Cu2 Li1 O2 in Pnma | r2SCAN+U | formation energy from the elements -1.2 eV/atom; vs experiment: formation enthalpy = -555.8 kJ/mol (powder, 298 K, HCl solution calorimetry at room temperature)
Ag5ZnGa2 in Immm | r2SCAN | avg. Bader charge (Ag) -0.15 e | avg. Bader charge (Zn) 0.31 e | avg. Bader charge (Ga) 0.23 e
Mo5 V4 W1 in P4/mmm | r2SCAN | average QTAIM atomic volume of V 10.8 Å^3 | average QTAIM atomic volume of W 16.2 Å^3 | average QTAIM atomic volume of Mo 17.3 Å^3
Cu2 Hf1 Se1 Te2 in C2/m | r2SCAN | m*h,b 0.15 m₀ | hole mass parallel to the c-axis 1.1 m₀ | mh* normal to the bc plane 1.7 m₀
C12H20N2O2 in C2/c | r2SCAN+rVV10 | O atomic magnetic moment μ(O) 0.27 μ_B | N atomic magnetic moment μ(N) 0.23 μ_B
O10 S3 Sr1 in P2_1/c | r2SCAN | hole effective mass at 10° from the normal to the bc plane 7.7 m₀ | m*h,b 14 m₀
Co1 In3 in P4_2/mnm | r2SCAN | volume-normalised absorption cross-section of a small spherical particle in water over 400–700 nm 6.3 μm²/μm³ | volume-normalised absorption cross-section of a small spherical particle in water over 700–1350 nm 3.7 μm²/μm³
cristobalite-type BAsO4 | r2SCAN | avg. Bader charge (B) 2.45 e | avg. Bader charge (As) 2.92 e | avg. Bader charge (O) -1.34 e